Computed values

SevenNet-0 (machine-learned potential) predicts that HfTaSi4 (space group Pmma) has a shear modulus (Hill average) of 49.76 GPa and a Young's modulus (Hill average) of 135.0 GPa. PBE predicts that ordered In0.5Ga0.5S (space group R3m) (on the lattice of InGaSe2) has a theoretical band gap of 0.47 eV. PBEsol predicts that hexagonal MoP has a density of states within about 0.2 eV of the Fermi level of 0.384 states/eV per atom and a mean Fermi velocity of 6.309 10⁵ m/s. PET-OMAD-S (machine-learned potential) predicts that fcc Au (+0.8% biaxial strain in the (001) plane) has an energy relative to the unstrained cell of 0.348 meV/atom and a mean in-plane stress, positive in tension of 0.417 GPa. MACE-MPA-0 (machine-learned potential) predicts that CaYAlO4 (space group I4mm) has a formation energy of -3.34 eV/atom. r²SCAN gives FePtNi2 (space group R-3m) a magnetic moment of 1.15 μB/atom. vdW-DF-C09 gives Li2SbPO6 (space group R-3) (remark: without LO-TO splitting) a highest zone-center phonon of 776 cm-1. PBE gives VAg4Cd (space group Cmc21) a largest spin moment on one atom of 2.670 μB. revPBE+D3(BJ) predicts that wurtzite AlSb has a theoretical smallest direct gap of 1.135 eV. Experiment gives AlSb (phase not stated) a smallest direct gap of 2.2 eV (77 K). PBE predicts that hollandite KRu4O8 (-0.5% uniaxial strain along [001]) has a density of states within about 0.4 eV of the Fermi level of 0.707 states/eV per atom, an energy relative to the unstrained cell of 0.379 meV/atom and a uniaxial stress, positive in tension of -1.613 GPa. PET-OMat-S (machine-learned potential) gives Pt4Co2Ge3 (space group Amm2) a formation energy of -0.27 eV/atom. PBE gives Ti2Ta2NbIr5 (space group P4/mmm) (remark: doubtful: it includes the strain energy of another functional's geometry) a formation energy of -0.67 eV/atom. PBE+D2 predicts that rock salt AlN (+1.6% biaxial strain in the (111) plane) has an energy relative to the unstrained cell of 8.847 meV/atom and a mean in-plane stress, positive in tension of 10.48 GPa. PBE predicts that Pb2SnHgTe4 (space group P4/mmm) has a density of states within about 0.4 eV of the Fermi level of 0.265 states/eV per atom. rev-vdW-DF2 gives WSTe (space group P63mc) (remark: doubtful: it includes the strain energy of another functional's geometry) a formation energy of -0.40 eV/atom. PBEsol predicts that Lu4AlNbO10 (space group Cc) (remark: doubtful: it includes the strain energy of another functional's geometry) has a formation energy of -3.35 eV/atom. SCAN gives CaPbZrTiO6 (space group Pm) (+3% biaxial strain in the (010) plane) (remark: doubtful) a hole mass (harmonic mean over directions) of 1.769 m_e. WC predicts that Na2PtO3 (space group Fddd) (-2% biaxial strain in the (001) plane) has a hole mass (harmonic mean over directions) of 1.908 m_e. rev-vdW-DF2 predicts that 1T-NbSe2 (-1% biaxial strain in the (0001) plane) (remark: without LO-TO splitting) has a highest zone-center phonon of 305 cm-1. MACE-MPA-0 (machine-learned potential) predicts that LiNi2InF8 (space group I422) has a volume of 11.4 Å³/atom. PBEsol predicts that GaAl2N3 (space group Cm) has an electron effective mass of 0.27 m_e. LDA (VWN) predicts that PtNiSi (space group F-43m) has a theoretical band gap of 0.00 eV. When PtNiSi (P-62m) is measured, the band gap is 0 eV (metallic, no gap). LDA predicts that In3Al3AsSb5 (space group P3m1) has a formation energy of -0.11 eV/atom. HSE06@PBE predicts that a sheet of SnCdS2 (on the lattice of SnCdSe2) (remark: doubtful) has an electron affinity of 4.05 eV.